Computed values

Compound  Space group  System  Theory  Remark  Result  experiment
BaMgZnGa2  I-4m2  -1% uniaxial strain along [110]  PBEsol  -  density of states within about 0.2 eV of the Fermi level 0.458 states/eV per atom; energy relative to the unstrained cell 0.459 meV/atom; uniaxial stress, positive in tension -0.708 GPa  -
Lu₂AlSi₂  #71  lattice fixed to that of Hf₂AlSi₂  r2SCAN  -  calculated band gap 0.00 eV  -
Cs₂AgF₃  #71  -  PET-MAD-S 1.6 (machine-learned potential)  without LO-TO splitting  highest zone-center phonon frequency 230 cm-1  -
Zr₂Ti₂PbAs  #107  -  PBEsol  -  density of states within about 0.2 eV of the Fermi level 0.830 states/eV per atom; shear modulus (Hill average) 59.60 GPa; Young's modulus (Hill average) 154.7 GPa; elastic constant C11 168.3 GPa; elastic constant C12 111.5 GPa; elastic constant C13 94.07 GPa  -
LaYCu₂O₄  #164  -  GW (G₀W₀@r²SCAN)  -  calculated band gap 3.65 eV  -
BiNbO₄  #15  biaxially strained by -1% in the (001) plane  MACE-MPA-0 (machine-learned potential)  -  volume 13.4 Å³/atom  unstrained BiNbO4 (P-1): volume 13.55 Å³/atom (diffraction)
Sc₃Rh₂Pt  #123  -  PET-MAD-S 1.6 (machine-learned potential)  -  bulk modulus 131 GPa  -
Ta2VN3  P-62c  -  PBEsol  -  bulk modulus 314 GPa  -